DFT results

formula & symmetry & case & experiment & method & remark & result \\
\hline
Ga₂PAs & F4̄3m & - & - & GFN1-xTB (tight binding) & - & atomic volume 23.2 Å^3/atom \\
TaY₃O₇ & Cmcm & ε_biax = -1% in the (001) plane & - & DFT-PBE & doubtful & conduction-band effective mass 1.63 m_e \\
PbZrBa₂O₆ & P4/mmm & - & - & SevenNet-0 (machine-learned potential) & - & modulus of rigidity (Hill average) 71.62 GPa; Young's modulus E in the Hill approximation 179.1 GPa; elastic modulus C11 232.9 GPa; elastic modulus C12 61.93 GPa; elastic modulus C13 63.73 GPa; elastic modulus C33 233.1 GPa \\
half-Heusler NiTiSb & - & - & - & SevenNet-0 (machine-learned potential) & - & aggregate compressional wave velocity V_P 5.195 km/s; speed of sound (shear waves, polycrystal) 2.468 km/s; θ_D from elastic constants 317.9 K \\
BaGaGeH & P3m1 & +1.5% biaxial strain in the (11-20) plane & - & PBE+D3 & - & E_strain 2.787 meV/atom; average in-plane stress (tensile positive) 1.340 GPa \\
zinc-blende mercuric sulfide & - & - & HgS (F-43m): highest zone-centre phonon = 177 cm⁻¹ (film, optical spectra) & SCAN & without LO-TO splitting & highest-frequency Γ mode without LO–TO splitting 145 cm-1 \\
Nb3TaO8 & C222 & - & - & DFT-PBEsol & - & atomic volume 11.7 Å^3/atom \\
CdCaAsCl & P6̄m2 & - & - & PW91 & - & theoretical band-gap energy 0.00 eV \\
VFe2Sn & Fm-3m & - & - & DFT-PBE & not the ground state & electronic density of states near the Fermi level (within about 0.2 eV) 1.054 states/eV per atom \\
Al3AsSb2 & P3m1 & -3% biaxial strain in the (11-20) plane & - & DFT (LDA) & - & atomic volume 25.3 Å^3/atom \\
K2BaMgP2O8 & P-3m1 & -1% biaxial strain in the (0001) plane & - & DFT-r2SCAN & - & theoretical band-gap energy 6.40 eV \\
cubic SrZrO3 & Pm-3m & - & - & DFT-r2SCAN & - & conduction-band effective mass 0.51 m_e \\
AuNi4In3 & P-6m2 & at 5 GPa & - & DFT-PBEsol & - & magnetic moment 0.24 μB/atom \\
Zr₂SrBaO₆ & Pmm2 & - & - & RPBE & - & conduction-band effective mass 0.62 m_e \\
AlZnScO₄ & R3m & ε_biax = -1.2% in the (0001) plane & - & DFT-PBEsol & doubtful & m_h* (harmonic average over directions) 1.841 m_e \\
S & Pm-3m & at 4.5 GPa & - & LAK & - & electronic density of states near the Fermi level (within about 0.2 eV) 0.396 states/eV per atom; avg. Fermi velocity v_F 15.89 10⁵ m/s \\
EuPb3 & P4/mmm & +3.6% shear strain between [110] and [001] & - & DFT-r2SCAN & - & magnetic moment 0.00 μB/atom \\
Zr₂Al₂O₇ & C2/m & - & - & MACE-MPA-0 (machine-learned potential) & without LO-TO splitting & highest-frequency Γ mode without LO–TO splitting 870 cm-1 \\
NbTaP₂ & Imm2 & ε_biax = +2% in the (100) plane & - & DFT-PBEsol & - & theoretical band-gap energy 0.00 eV \\
rock-salt zirconium mononitride & - & - & bulk modulus = 248 GPa & revTPSS & - & bulk modulus B 261 GPa \\
AlLa₃ & Pm3̄m & lattice parameters set to La₃In values & - & DFT-r2SCAN & - & electronic density of states near the Fermi level (within about 0.2 eV) 1.373 states/eV per atom; avg. Fermi velocity v_F 3.004 10⁵ m/s; modulus of rigidity (Hill average) 18.12 GPa; Young's modulus E in the Hill approximation 45.74 GPa; elastic modulus C11 51.78 GPa; elastic modulus C12 22.19 GPa \\
Cu₃Ni₃Co₂ & P4mm & ε_biax = +1% in the (110) plane & - & DFT-PBEsol & - & a-axis lattice constant 2.467 Å; lattice parameter c 14.18 Å; density ρ 9.324 g/cm3; mean nearest-neighbour distance 2.437 Å; shortest Ni–neighbor distance in the first coordination shell 2.426 Å; maximum first-shell Ni–neighbour separation r_max 2.519 Å \\
dicopper oxide (Cu₂O) & Pn3̄m & (001)-plane biaxial strain: +1.5%, cell clamped out of plane & - & DFT-PBEsol & - & mean nearest-neighbour distance 1.851 Å; shortest Cu–neighbor distance in the first coordination shell 1.851 Å; maximum first-shell Cu–neighbour separation r_max 1.851 Å \\
NbTaAs₂P₂ & Cm & +1% uniaxial strain parallel to [001] & - & DFT-PBEsol & - & a-axis lattice constant 9.078 Å; lattice parameter b 3.296 Å; lattice parameter c 13.53 Å; density ρ 8.030 g/cm3; mean nearest-neighbour distance 2.515 Å; shortest Nb–neighbor distance in the first coordination shell 2.572 Å \\
PdLaKO₃ & C2/m & ε_biax = +0.8% in the (010) plane & unstrained PdLaKO3 (C2/m): volume = 15.97 Å³/atom (294 K, diffraction) & SevenNet-l3i5 (machine-learned potential) & - & atomic volume 16.8 Å^3/atom \\
Mg₂GeSe₆S & - & two-dimensional crystal & - & HSE06@PBE & - & theoretical band-gap energy 2.21 eV \\
Ga₂Pd₂Sm & I4/mmm & -0.8% uniaxial strain parallel to [100] & - & DFT-PBE & - & magnetic moment 1.20 μB/atom \\
La2Ag4InGa & R-3m & - & - & r2SCAN+D3(BJ) & - & electronic density of states near the Fermi level (within about 0.2 eV) 0.322 states/eV per atom \\
Al₂YLaO₆ & I4̄2m & -4.5% [001] uniaxial strain, lateral dimensions fixed & - & DFT-HSE06 & - & theoretical band-gap energy 5.46 eV \\
Mo₄Ti₈CN₃ & P3̄m1 & at a pressure of 12 GPa & - & r2SCAN+SOC & - & electronic density of states near the Fermi level (within about 0.4 eV) 0.781 states/eV per atom \\
AgScF₄ & R3̄m & - & - & PET-MAD-S 1.6+D3(BJ) (machine-learned potential) & - & ΔH_f -3.21 eV/atom \\
Al₅As₄Sb & R3m & +0.8% uniaxial strain parallel to [0001] & - & PET-OMat-S (machine-learned potential) & - & E_strain 0.592 meV/atom; uniaxial stress (tension positive) 0.938 GPa \\